First-principles data

| formula | space group | functional | result | expt. |
|---|---|---|---|---|
| Cs2InGaSe4 | #5 | hybrid DFT (HSE06) | calculated lowest direct bandgap 3.25 eV; calculated Eg (with SOC) 3.13 eV | - |
| Ba3PdHf2O9 | P-3m1 | r2SCANh | calculated lowest direct bandgap 3.16 eV; calculated Eg (with SOC) 3.11 eV; calculated density 8.16 g/cm3; ΔE vs. competing phases 10 meV per atom | - |
| LiAsTeO6 | #149 | hybrid DFT (HSE06) | calculated lowest direct bandgap 4.95 eV; calculated Eg (with SOC) 4.73 eV | - |
| HgBeS2 | #122 | r2SCAN+rVV10 | calculated lowest direct bandgap 1.89 eV | - |
| HfTaN3 | #161 | hybrid DFT (HSE06) | calculated lowest direct bandgap 2.78 eV | - |
| Rb2CaHfO4 | #13 | hybrid DFT (HSE06) | calculated lowest direct bandgap 5.33 eV | - |
| Ba3WO6 | P21/c | r2SCANh | calculated lowest direct bandgap 4.21 eV; calculated density 6.81 g/cm3 | - |
| BaAc2Al2TiO9 | #65 | hybrid DFT (HSE06) | calculated lowest direct bandgap 4.03 eV; calculated Eg (with SOC) 3.91 eV | - |
| Y3InO6 | R-3 | hybrid DFT (HSE06) | calculated lowest direct bandgap 5.37 eV; calculated Eg (with SOC) 5.20 eV | Y1.5In0.5O3 (alloy, Ia-3): band gap = 4.7 eV (film, UV-vis transmission) |
| K2ZrO2(O2) | #15 | hybrid DFT (HSE06) | calculated lowest direct bandgap 5.41 eV | - |
| SrGe6N8 | #44 | hybrid DFT (HSE06) | calculated lowest direct bandgap 4.54 eV; calculated Eg (with SOC) 4.18 eV | - |
| LiCuZnTe2 | #115 | hybrid DFT (HSE06) | calculated lowest direct bandgap 1.70 eV; calculated Eg (with SOC) 1.48 eV; calculated density 5.44 g/cm3; ΔE vs. competing phases 49 meV per atom | - |
| Sr5Cu12GeSi6Se24 | #5 | r2SCANh | calculated lowest direct bandgap 2.00 eV; calculated density 4.92 g/cm3; ΔE vs. competing phases 47 meV per atom | - |
| MgNiScTaO6 | R3 | r2SCAN+U | calculated lowest direct bandgap 4.07 eV | - |
| Nb2O4(CO3) | #2 | hybrid DFT (HSE06) | calculated lowest direct bandgap 4.40 eV; calculated Eg (with SOC) 4.03 eV | - |
| LiCuGa2S4 | #121 | hybrid DFT (HSE06) | calculated lowest direct bandgap 2.44 eV; calculated Eg (with SOC) 2.44 eV | - |